DFT (PBEsol) predicts that BaFI (P-6m2) (remark: without LO-TO splitting) has a highest optical phonon frequency at Γ of 244 cm-1.
DFT (LDA) gives BeCN$_2$ (No. 119) (uniaxial strain ∥ [001]: +2%) a strain energy of 4.694 meV/atom and a uniaxial tensile stress (negative in compression) of 8.766 GPa.
DFT (r2SCAN) gives Nb$_2$Al (No. 140) a (ρλ)_c of 10.32 10⁻¹⁶ Ω m².
hybrid DFT (HSE06) predicts that Mg$_3$Zn$_3$S$_2$Se$_2$Te$_2$ (No. 5) has a calculated electronic band gap of 2.36 eV.
MACE-MPA-0+D3(BJ) (machine-learned potential) predicts that 3R-WS2 (R3m) (at 6 GPa) has a V/N of 16.3 Å³/atom. Measurements on WS2 (R3m) at ambient pressure find a volume of 17.74 Å³/atom (diffraction).
PET-MAD-S 1.6 (machine-learned potential) predicts that In$_3$B$_2$AsSb$_4$ (No. 160) has a B$_0$ of 54 GPa.
DFT (r2SCAN) predicts that Co$_2$SiGe$_2$ (No. 164) has a minimum optical phonon frequency ω$_{min}$ at the Γ point (imaginary modes negative) of 147.4 cm-1.
Stillinger-Weber (force field) predicts that Cd$_2$Zn$_2$SSe$_3$ (No. 156) (remark: without LO-TO splitting) has a highest optical phonon frequency at Γ of 421 cm-1.
rev-vdW-DF2 gives Cs$_2$Sn$_2$Br$_5$Cl (No. 26) a V/N of 36.6 Å³/atom.
CHGNet 0.3.0 (machine-learned potential) predicts that Mn$_2$CoIn (No. 216) (-0.5% equibiaxial strain in (111)) (remark: not the ground state) has a strain energy of 0.380 meV/atom and an average in-plane stress (σ$_{xx}$ + σ$_{yy}$)/2 (tensile > 0) of -0.860 GPa.
MACE-MPA-0 (machine-learned potential) gives CuIn$_2$SnBi (No. 156) a stiffness matrix element C44 of 18.72 GPa, a Poisson's ratio (Hill) of 0.372, a speed of sound (longitudinal, polycrystalline) of 2.716 km/s, a polycrystalline transverse sound velocity of 1.226 km/s and a Debye characteristic temperature from elastic data of 137.8 K.
DFT (PBEsol) gives PtSi (Cmcm) a density of electronic states g(E) within roughly 0.2 eV on either side of the Fermi level of 0.258 states/eV per atom, an average electron speed at the Fermi level of 4.699 10⁵ m/s, a direction-averaged Drude plasma frequency of 3.497 eV and a mean ρ$_0$ × λ over crystal directions of 29.56 10⁻¹⁶ Ω m². As measured, PtSi (Pnma) has a plasma energy of 3.69 eV (film, IR ellipsometry).